First-principles data

According to DFT-LDA, NbAgNi4 [F-43m] has an average volume per atom of 11.9 Å^3/atom.
According to DFT-LDA, monoclinic Sc₂GaZr₃N₆ [C2/m, monoclinic] has a density of states N(E) averaged over approximately E_F ± 0.4 eV of 0.247 states/eV per atom.
According to HSE, orthorhombic Mo₂PtAg [Pmm2, orthorhombic] has a density of states N(E) averaged over approximately E_F ± 0.2 eV of 0.443 states/eV per atom and a mean Fermi velocity ⟨v_F⟩ of 4.774 10⁵ m/s.
According to r²SCAN, orthorhombic CGe₂Si₂ [Imm2, orthorhombic] has a mass density of 4.211 g/cm^3, a nearest-neighbor distance averaged over all atoms of 2.166 Å, an a of 3.599 Å, a unit-cell parameter b of 3.608 Å, a c lattice constant of 25.93 Å and an average C-site bond length (4 nearest neighbors) of 2.080 Å.
When NbRh (P4/mmm) is measured, the volume is 15.38 Å³/atom (diffraction). According to DFT-LDA, cubic NbRh [Pm-3m, cubic] has an average volume per atom of 15.4 Å^3/atom.
At the r2SCAN-L level, rhombohedral Mg₂Pb₃ [R-3m, rhombohedral] (remark: doubtful) shows a density of states N(E) averaged over approximately E_F ± 0.2 eV of 0.512 states/eV per atom.
Experiment gives Ga2AlN3 (alloy, P63mc) a band gap of 4.09 eV (film, photoluminescence peak). At the r²SCAN level, tetragonal Ga₂AlN₃ [I-4m2, tetragonal] (external pressure of 5 GPa) shows a calculated energy band gap of 3.07 eV.
According to r2SCAN+SOC, MgZrPdAg [F-43m] has a formation energy of -0.40 eV/atom.